Computed values

Compound & Symmetry & Case & Method & Remark & Result & experimental value \\
\hline
Ga3P2As & Imm2 & - & r2SCAN meta-GGA & - & incompressibility 84 GPa & - \\
InGa2N3 & Cm & +1% biaxial strain in the (100) plane & DFT (PBE) & - & a 5.757 Å; unit-cell parameter b 10.12 Å; unit cell dimension c 5.840 Å; ρ$_{calc}$ 6.145 g/cm3; mean nearest-neighbor separation 2.006 Å; shortest Ga–neighbor distance in the first coordination shell 1.952 Å & - \\
HfTiSi2 & Cmmm & - & DFT (PBE) & doubtful & average Fermi velocity 3.811 10⁵ m/s & - \\
Ti$_{2}$VCN$_{2}$ & #164 & - & DFT (PBE) & doubtful & lowest Γ-point phonon frequency excluding acoustic modes (imaginary reported as negative) 161.2 cm^-1 & - \\
Sr2Hg4TlIn & R-3m & - & PBE+D3 & - & formation energy -0.44 eV/atom & - \\
ScRe2SiC & Cmcm & - & rSCAN & - & average DOS within approximately ±0.2 eV of the Fermi level 0.434 states/eV per atom & - \\
monoclinic Ga2S3 & Cc & +2.25% shear strain between [100] and [010] & DFT (PBE) & - & theoretical band-gap energy 1.58 eV & unstrained Ga2S3 (Cc): band gap 3.2 eV \\
TlY$_{2}$CuS$_{4}$ & #63 & - & PET-MAD-S 1.6 (machine-learned potential) & - & cell volume per atom 23.0 Å³ per atom & - \\
zirconia & #137 & ε_[001] = -0.5%, uniaxial & DFT (PBE) & - & theoretical band-gap energy 4.01 eV & unstrained ZrO2 (tetragonal, P42/nmc): band gap 5.8 eV \\
TaVO$_{5}$ & #107 & under an applied pressure of 4 GPa & DFT (PBEsol) & - & theoretical E$_{g}$^dir 0.213 eV & - \\
calcium fluoride & #123 & - & r2SCAN meta-GGA & doubtful: it includes the strain energy of another functional's geometry & formation energy -3.99 eV/atom & CaF2 (Fm-3m): formation enthalpy -1228 kJ/mol (298 K) \\
LiBiHfTiO$_{6}$ & #216 & under an applied pressure of 9 GPa & PET-OMat-S (machine-learned potential) & - & cell volume per atom 12.1 Å³ per atom & - \\
YPb$_{3}$ & #221 & lattice parameters set to CaPb$_{3}$ values & DFT (PBEsol) & - & mean nearest-neighbor separation 3.435 Å; average distance from the Y site to its 12 nearest neighbors 3.435 Å & - \\
HfZrCSe & R3m & -1.2% biaxial strain in the (0001) plane & DFT (PBE) & doubtful & average Fermi velocity 5.265 10⁵ m/s & - \\
gallium nitride & - & - & DFT-LDA & - & cell volume per atom 11.1 Å³ per atom & volume 11.52 Å³/atom (diffraction) \\
Zr3Ti3In2C2 & Pmmm & - & SevenNet-l3i5 (machine-learned potential) & - & cell volume per atom 17.1 Å³ per atom & - \\